{"compound": "2H-molybdenum disulfide", "system": "point defect V_S^×, 24-atom cell, Mo-rich", "method": "PBE+D3(BJ)", "formation energy [eV]": 1.8}
{"compound": "MoWO6", "system": "point defect Nb_W in a sheet, 1 in 4", "method": "DFT-PBEsol", "computed gap between filled and empty levels [eV]": 0.000}
{"compound": "Al4CuRh", "space_group": "I422", "system": "point defect Au_Rh, 1 in 4", "method": "DFT-PBE", "density of states within about 0.4 eV of the Fermi level [states/eV per atom]": 0.391}
{"compound": "Bi4Se4IBr3", "space_group": "Pm", "method": "PET-OMAD-S (machine-learned potential)", "volume [Å³/atom]": 31}
{"compound": "silver chloride (AgCl)", "system": "(001)-oriented film, about 11 Å thick, with Na for the outermost Ag", "method": "PBE+D3", "ionization potential [eV]": 4.8}
{"compound": "rhombohedral antimony", "space_group": "R-3m", "system": "point defect C_i^×, 32-atom cell", "method": "DFT-PBEsol", "largest shift of a host atom [Å]": 0.746}
{"compound": "Heusler ScCu2In", "space_group": "Fm-3m", "experimental value": "volume = 16.09 Å³/atom (diffraction)", "method": "DFT-PBEsol", "volume [Å³/atom]": 16}
{"compound": "Al2O3", "space_group": "R3m", "system": "neutral O vacancy (site 3 of 3), 35-atom cell, Al-rich", "method": "PET-OMat-S (machine-learned potential)", "formation energy [eV]": 1.7}
{"compound": "Sb2S3", "system": "Cd substituting for Sb (5-fold site) in a sheet, 25% Cd", "method": "DFT-PBE", "remark": "doubtful", "work function [eV]": 5.2}
{"compound": "GeSiO4", "space_group": "I41md", "method": "DFT (LDA)", "computed band gap [eV]": 3.0}
{"compound": "tantalum pentoxide (Ta2O5)", "space_group": "Cmmm", "system": "point defect V_O^× (site 2 of 3), under -1% of biaxial strain in the (001) plane, 28-atom cell", "experimental value": "undoped Ta2O5 (phase not stated): band gap = 3.9 eV", "method": "DFT (LDA)", "computed widest gap near the Fermi level [eV]": 1.492, "computed gap between filled and empty levels [eV]": 0.634}
{"compound": "rock-salt InP", "space_group": "Fm-3m", "system": "(001) surface, 16.4 Å film", "experimental value": "InP (zincblende, F-43m): work function = 4.7 eV (300 K)", "method": "DFT-PBEsol", "work function [eV]": 4.7}
{"compound": "CuPt-ordered AlGaAs2(11-20) surface", "system": "4.0 Å film", "method": "DFT-PBE", "ionization potential [eV]": 5.5}
{"compound": "SnPdAg2", "space_group": "Pmmn", "method": "DFT (LDA)", "density of states within about 0.2 eV of the Fermi level [states/eV per atom]": 0.365}
{"compound": "La2SSe2", "space_group": "P-6m2", "system": "(11-20) surface, 7.0 Å film", "method": "DFT-PBE", "ionization potential [eV]": 3.5}
{"compound": "HgCd2Mg2S5(11-20) surface", "space_group": "R3m", "system": "8.2 Å film", "method": "DFT-PBEsol", "surface energy [J/m2]": 0.5}
{"compound": "K2PtC2", "system": "(11-20) film, about 10 Å thick (on the ordered crystal's own axes), with Na for the outermost K", "method": "HSE06@PBE", "computed band gap [eV]": 1.2}
{"compound": "GaIn2As2Sb", "space_group": "Cm", "system": "point defect V_Ga^×, 30-atom cell", "method": "DFT-HSE06", "net spin moment of the cell [μB]": 1, "largest spin moment on one atom [μB]": 0.162}
{"compound": "SnSi4C5", "space_group": "R3m", "method": "DFT-r2SCAN", "remark": "doubtful: it includes the strain energy of another functional's geometry", "formation energy [eV/atom]": 0.0}
{"compound": "Sn5Ge", "space_group": "P1", "system": "Sb substituting for Sn (site 8 of 10), 1 in 20", "method": "PBEsol+D3(BJ)", "density of states within about 0.4 eV of the Fermi level [states/eV per atom]": 0.160}
{"compound": "ZnCdC4N4S4", "space_group": "I-4", "method": "DFT-PBE", "computed widest gap near the Fermi level [eV]": 3.669, "computed gap between filled and empty levels [eV]": 3.669}
{"compound": "BiPb2Hf2Sr2", "space_group": "Cc", "method": "PET-OMAD-S (machine-learned potential)", "formation energy [eV/atom]": -0.3}
{"compound": "zinc-blende GaAs", "space_group": "F-43m", "system": "Sn substituting for As, 1 in 16", "method": "DFT-PBEsol", "lattice constant a [Å]": 5.717, "mean distance from the doped site to its 4 nearest neighbours [Å]": 2.564, "change in volume per atom [%]": 1.462}
{"compound": "YScTa2O8", "space_group": "P2", "system": "Hf substituting for Sc, 1 in 4", "method": "DFT-r2SCAN", "computed widest gap near the Fermi level [eV]": 4.634, "computed gap between filled and empty levels [eV]": 0.000}